Simulation summary

Within hybrid DFT (HSE06), Rh at the Al position (Rh_Al) in cubic AlPt3 (1 out of 8) is found to have a substitution energy of 4.11 eV.

Within MS1, Sn at the In position (Sn_In) (site 1 of 3) in In2Pt3 (P6_3/mmc, no. 194) (1 out of 16) (remark: doubtful: it includes the strain energy of another functional's geometry) is found to have a substitution energy of -0.06 eV.

The (11-20) surface of InAl3As2Sb2 (P3m1) (6.4 Å film) was studied in hybrid DFT (HSE06), where its calculated smallest direct gap equals 1.232 eV.

A neutral missing Ir atom (v_Ir) (4-fold site) in Ga4AgIr3Sr2 (P-4m2, no. 115) (30-atom supercell, referenced to the pure elements) was studied in hybrid DFT (HSE06) (remark: doubtful: it includes the strain energy of another functional's geometry), where its formation energy equals 1.13 eV.

Within DFT (r2SCAN), InAl5P2As4 (P1) is found to have a lattice constant a of 4.009 Å, a lattice constant b of 6.586 Å and a lattice constant c of 10.60 Å.

Within SCAN, the (100) surface of B5P2AsSb2 (C2) (15.3 Å film) (remark: doubtful: it includes the strain energy of another functional's geometry) is found to have a surface energy of 1.95 J/m².

L21 GaNi2Zr was studied in DFT (PBEsol), where its volume equals 13.7 Å³ per atom. Experiment gives it a volume of 14.21 Å³/atom (diffraction).

Within DFT (PBEsol), a (1 0 0)-oriented trirutile nickel antimonate surface (4.7 Å thick) is found to have an ionization energy of 6.71 eV.